{"formula": "half-Heusler AuMnSb", "xc": "r2SCAN", "remark": "not the ground state", "atomic volume [Å³/atom]": 22.1, "experiment": "volume 21.58 Å³/atom (diffraction)"}
{"formula": "BN", "case": "sheet", "xc": "non-SCC DFTB+LJ (tight binding)", "remark": "without LO-TO splitting", "highest phonon wavenumber at q = 0 (without LO–TO splitting) [cm⁻¹]": 1431}
{"formula": "S2W", "case": "2D sheet, +0.75% in-plane biaxial strain", "xc": "PBEsol", "calculated direct band gap [eV]": 1.833}
{"formula": "orthorhombic O3SrTi", "sg": "#38", "xc": "PBE", "remark": "doubtful", "harmonic mean of the directional hole effective masses [m₀]": 1.221}
{"formula": "monoclinic GeNiPt3Si3", "sg": "#6", "case": "shear strain of +0.75% between the [001] and [010] directions", "xc": "PBEsol", "average nearest-neighbor distance ⟨d_NN⟩ [angstrom]": 2.377, "shortest Pt–neighbor distance in the first coordination shell [angstrom]": 2.345, "first-shell Pt bond distance (max.) [angstrom]": 2.947}
{"formula": "rhombohedral BiO3Ru", "sg": "#160", "xc": "rSCAN", "magnetization M [μB/atom]": 0.20}
{"formula": "monoclinic O2Sn", "sg": "#5", "case": "+1% equibiaxial strain in (001)", "xc": "PBE0@PBE", "calculated VBM–CBM gap [eV]": 4.71, "experiment": "O2Sn (phase not stated): band gap 3.5 eV (approximate value, undoped n-type)"}
{"formula": "orthorhombic PbTe", "sg": "#63", "xc": "PBEsol", "calculated VBM–CBM gap [eV]": 0.00, "experiment": "PbTe (phase not stated): band gap 0.3 eV (300 K, direct, at L point)"}
{"formula": "Hg6S5Se", "sg": "P3m1", "xc": "PBEsol", "atomic volume [Å³/atom]": 25.9}
{"formula": "monoclinic ordered AlP0.25As0.5Sb0.25", "sg": "#6", "xc": "PBEsol", "formation energy [eV atom⁻¹]": -0.35}
{"formula": "monoclinic Pb5S4Se2Sn", "sg": "#12", "case": "-3% [010] uniaxial strain", "xc": "PET-OMAD-S (machine-learned potential)", "E(ε) − E(0) [meV per atom]": 2.923, "uniaxial stress (tension positive) [GPa]": -1.160}
{"formula": "PtS", "sg": "P42/mmc", "case": "+3% biaxial strain in the (100) plane, other dimensions held", "xc": "GFN1-xTB (tight binding)", "E(ε) − E(0) [meV per atom]": 32.24, "mean in-plane stress (negative in compression) [GPa]": 8.563}